Calculated properties

Crystal, Space group, Theory, Result, measured
HfGeO4, Cmcm, GGA-PBE, formation energy from the elements -2.43 eV/atom, -
LuCa₂TlO₅, "C2/m, #12", r²SCAN, D_calc 7.22 g cm⁻³; decomposition energy ΔEd (compound minus competing phases) 30 meV/atom; E_coh per atom 5.46 eV/atom, -
Fe₂ZnSe₄, "I-42m, #121", r²SCAN, formation energy from the elements -0.47 eV/atom, -
CuLuPbTe₃, "Cmcm, #63", r²SCAN+rVV10, net magnetization 0.00 μB per atom, -
thallium(I) sulfide, "P31m, #157", r²SCAN+rVV10, D_calc 8.43 g cm⁻³; decomposition energy ΔEd (compound minus competing phases) -84 meV/atom; E_coh per atom 3.01 eV/atom, "Tl2S (R-3): density = 8460 kg/m³ (298 K), cohesive energy = 2.52 eV per atom (heats of formation)"
CuOsSc₂, "Fm-3m, #225", r²SCAN, D_calc 8.61 g cm⁻³; E_coh per atom 5.44 eV/atom; DOS(EF) 0.58 per eV per atom, -
KFeCl4, P21/m, r²SCAN+U+rVV10, atomic volume 27.9 Å³ per atom, "KFeCl4 (P21): volume = 29.37 Å³/atom (293 K, diffraction)"
MnTl₂CsS₄, "Amm2, #38", GGA-PBE, formation energy from the elements -0.58 eV/atom, -
FeCoCsO₄, "I-4, #82", r²SCAN, largest site-resolved magnetic moment 3.73 μ_B; net magnetization 0.82 T, -
Lu(OH)Cl2, P21/m, r²SCAN+D4, calculated band gap of the free-standing monolayer 5.58 eV, -
FeLiRb₂O₄, "Cmc2₁, #36", r²SCAN+U, D_calc 3.76 g cm⁻³; decomposition energy ΔEd (compound minus competing phases) 22 meV/atom, -
PtTl₂F₆, "Fm-3m, #225", r²SCAN with spin-orbit coupling, spin-orbit split-off energy ΔSO (r2SCAN) 0.636 eV; VBM spin splitting (r2SCAN) 0.000 meV; Rashba parameter at the VBM (r2SCAN) 0.00 eV Å; conduction-band-edge spin splitting calculated with r²SCAN 0.000 meV; r²SCAN conduction-band-edge Rashba constant 0.00 eV Å, -
bismuth trifluoride, "Pnma, #62", r²SCAN, bulk modulus K 62 GPa, -
FeBe2H6, Fm-3m, r²SCAN, net magnetization 0.00 μB per atom, -
CsNa2BO3, Pmmn, GGA-PBE, net magnetization 0.00 μB per atom, -
NbSe₂I₂, "P-1, #2", HSE06, calculated VBM–CBM gap 1.78 eV, -
Bi₂LuO₄I, "P4/mmm, #123", r²SCAN+rVV10, shear elastic modulus 46 GPa; Young modulus 116 GPa, -
FLiBe, "R-3, #148", HSE06, calculated VBM–CBM gap 10.06 eV, -
PdNa₂Br₆, "P-31m, #162", r²SCAN+rVV10, D_calc 4.27 g cm⁻³; E_coh per atom 2.58 eV/atom, -
Re3SiAs6, Fmm2, r²SCAN+rVV10, D_calc 10.45 g cm⁻³; decomposition energy ΔEd (compound minus competing phases) 5 meV/atom; E_coh per atom 4.87 eV/atom, -
Cu₁₀Ir₇Ta₃, "P4/mmm, #123", GGA-PBE, D_calc 15.31 g cm⁻³; decomposition energy ΔEd (compound minus competing phases) 46 meV/atom; E_coh per atom 5.84 eV/atom; DOS(EF) 0.38 per eV per atom, -
Al₁₁Ni₅Li₄, "I4/m, #87", GGA-PBE, formation energy from the elements -0.41 eV/atom, -
LuCd2NbO6, R3, HSE06, formation energy from the elements -2.32 eV/atom, -
OsSrB, "P4/nmm, #129", r²SCAN, bulk modulus K 44 GPa, -